Mg2PdGa3 (P63/mmc), (10-10) surface, 13.6 Å film by r²SCAN+D3(BJ) (remark: doubtful: it includes the strain energy of another functional's geometry) -> γ$_{surf}$ 0.97 J m-2
MoSSe (Pmmn) by r²SCAN+D3(BJ) -> calculated E$_{g}$ 0.91 eV; vs experiment: MoSSe (Janus 1H monolayer, P3m1): optical gap = 1.75 eV (monolayer, 77 K, photoluminescence)